HSE06+D3 gives InZnCsAs2 (No. 12) a calculated direct band gap of 1.02 eV, a ρ_calc of 5.75 g cm⁻³ and a decomposition energy ΔE_d (compound minus competing phases) of -28 meV per atom. DFT-HSE06 gives SnP2O7 (tin(IV) pyrophosphate) (No. 14) a calculated direct band gap of 6.25 eV, a ρ_calc of 3.65 g cm⁻³ and a decomposition energy ΔE_d (compound minus competing phases) of -90 meV per atom. DFT-HSE06 predicts that SnBaGe (No. 14) has a calculated direct band gap of 0.65 eV and a calculated E_g (with SOC) of 0.52 eV. DFT-HSE06 predicts that SrTe3 (No. 113) has a calculated direct band gap of 1.50 eV. DFT-HSE06 gives CuAlCr2Rh2S8 (Imm2) a calculated direct band gap of 1.69 eV. DFT-r2SCAN gives BiZnMgCsSe (No. 20) a calculated direct band gap of 1.44 eV. DFT-HSE06 gives tetragonal perovskite PTO a calculated direct band gap of 3.98 eV. HSE06+D3 gives GaZnAgCs3Sb3 (No. 174) a calculated direct band gap of 1.20 eV, a ρ_calc of 5.31 g cm⁻³ and a decomposition energy ΔE_d (compound minus competing phases) of 13 meV per atom. In the lab, W0.5Mo0.5S2 (alloy, P63/mmc) shows a smallest direct gap of 1.92 eV (80 K, reflectance). DFT-HSE06 gives ordered W0.5Mo0.5S2 (No. 164) a calculated direct band gap of 1.89 eV. DFT-HSE06 gives Pt7PdS8 (No. 81) a calculated direct band gap of 1.20 eV, a ρ_calc of 10.49 g cm⁻³ and a decomposition energy ΔE_d (compound minus competing phases) of 48 meV per atom. DFT-HSE06 gives V2PdBaK2O8 (No. 2) a calculated direct band gap of 3.63 eV and a calculated E_g (with SOC) of 3.37 eV. DFT-r2SCAN gives BiGeAsO6 (No. 149) a calculated direct band gap of 3.48 eV. DFT-HSE06 predicts that Ga5P3Se3 (Pc) has a calculated direct band gap of 2.05 eV. r2SCAN+U gives Cs4RbTl3Ni8Cr12O48 (R3) a calculated direct band gap of 2.80 eV. DFT-HSE06 predicts that HfLi2Cs2O4 (No. 64) has a calculated direct band gap of 4.69 eV, a calculated E_g (with SOC) of 4.69 eV, a ρ_calc of 4.90 g cm⁻³ and a decomposition energy ΔE_d (compound minus competing phases) of 25 meV per atom. DFT-HSE06 predicts that RhRbS2 (No. 166) has a calculated direct band gap of 2.38 eV. DFT-HSE06 gives PtNiS2 (No. 47) a calculated direct band gap of 1.15 eV. DFT-HSE06 gives SnK8Sb4 (No. 227) a calculated direct band gap of 0.85 eV and a calculated E_g (with SOC) of 0.66 eV. DFT-HSE06 gives TaBeBO5 (No. 14) a calculated direct band gap of 5.09 eV. DFT-HSE06 gives Ga6GeAs4Se5 (No. 5) a calculated direct band gap of 1.49 eV. r2SCANh predicts that Zn7Hg5S12 (No. 4) has a calculated direct band gap of 1.89 eV, a calculated E_g (with SOC) of 1.89 eV, a ρ_calc of 5.82 g cm⁻³ and a decomposition energy ΔE_d (compound minus competing phases) of 20 meV per atom. DFT-HSE06 gives CrH3 (chromium trihydride) (No. 167) a calculated direct band gap of 3.03 eV. DFT-HSE06 gives GaLaN2 (No. 122) a calculated direct band gap of 3.20 eV. DFT-r2SCAN gives CdZnSi2AsP3 (P1) a calculated direct band gap of 1.63 eV. DFT-HSE06 gives Ta2Ti2O9 (No. 59) a calculated direct band gap of 4.92 eV. DFT-HSE06 gives MgHfB2O6 (No. 148) a calculated direct band gap of 6.95 eV and a calculated E_g (with SOC) of 6.77 eV. DFT-HSE06 gives Sc2TiO5 (Cmcm) a calculated direct band gap of 5.02 eV. When GaN (wurtzite, P63mc) is measured, the band gap is 3.4 eV (optical) and the band gap is 3.39 eV (298 K). DFT-HSE06 predicts that GaN (gallium(III) nitride) (No. 136) has a calculated direct band gap of 3.16 eV and a calculated E_g (with SOC) of 3.15 eV. DFT-HSE06 predicts that Bi5K11O12 (No. 8) has a calculated direct band gap of 1.35 eV. DFT-HSE06 gives TaCs3Te4 (No. 62) a calculated direct band gap of 2.38 eV and a calculated E_g (with SOC) of 2.28 eV. DFT-r2SCAN gives ScSI (No. 59) a calculated direct band gap of 2.11 eV. DFT-HSE06 predicts that YSbO4 (No. 2) has a calculated direct band gap of 4.43 eV.